Calculated properties

| Formula | Space group | Case | Theory | Cell volume per atom [A^3/atom] | experiment |
|---|---|---|---|---|---|
| La2Ba3Sb4 | No. 14 | - | r²SCAN+rVV10 | 37.7 | - |
| TiGeNbTe4 | No. 8 | - | r²SCAN+rVV10 | 26.1 | - |
| TaFeSr2O6 | No. 14 | - | r²SCAN+U | 12.5 | volume = 12.57 Å³/atom (diffraction) |
| CdAg2SiS4 | No. 121 | - | r²SCAN+rVV10 | 21.9 | - |
| Nb2Sr3As4 | No. 12 | - | r²SCAN | 26.9 | - |
| LaV3SiBi | No. 38 | - | r²SCAN | 20.5 | - |
| ZrB8 | No. 166 | - | r²SCAN | 8.1 | - |
| ZrLiON | No. 59 | - | r²SCAN+rVV10 | 10.8 | - |
| Ru2YO5 | No. 62 | spin-restricted | r²SCAN+rVV10 | 10.8 | - |
| RuFe | No. 221 | spin-restricted | r²SCAN | 12.0 | - |
| YNiAuZn3 | R3m | - | r²SCAN | 15.5 | - |
| AuAgCs2 | No. 225 | - | r²SCAN | 41.1 | - |
| CdLi2GeSe4 | No. 31 | - | r²SCAN+rVV10 | 24.3 | - |
| NbCuK2Se4 | No. 70 | - | HSEsol | 28.6 | - |
| AgAu2BiO | P-1 | - | r²SCAN+rVV10 | 18.2 | - |
| Zr2PtSb4 | P21/m | - | r²SCAN+rVV10 | 22.7 | - |
| LiZn2ScS4 | P-3m1 | - | r²SCAN | 19.0 | - |
| La2PdAg2Bi4 | Cmcm | - | r²SCAN+rVV10 | 26.4 | - |
| CrCu2O5 | No. 15 | - | r²SCAN+U | 11.5 | - |
| LaV3O6 | P21/c | - | HSE06 | 11.5 | - |
| Sr2Y2O5 | P-1 | - | r²SCAN | 17.0 | - |
| WTaNaN4 | No. 62 | - | r²SCAN+rVV10 | 12.7 | - |
| Ru8VSi7 | No. 221 | - | r²SCAN | 12.5 | - |
| Ru12Er2Sr3O36 | No. 166 | - | r²SCAN | 13.2 | - |
| FeBiCaO4 | No. 7 | - | r²SCAN+U | 14.3 | - |
| AlBrF4 | No. 14 | - | r²SCAN | 14.5 | - |
| Y2CuHfO6 | Pmc21 | - | r²SCAN | 13.3 | - |
| Mn2FeS3 | I-4m2 | - | r²SCAN | 20.5 | - |
| InNi3P5 | No. 6 | - | r²SCAN+rVV10 | 14.5 | - |
| W5Si2 | R-3m | - | r²SCAN | 15.0 | - |
| Bi2Ga2CdSe | No. 186 | - | r²SCAN+rVV10 | 30.5 | - |
| ZrZnGeO5 | No. 55 | - | r²SCAN+U | 10.4 | - |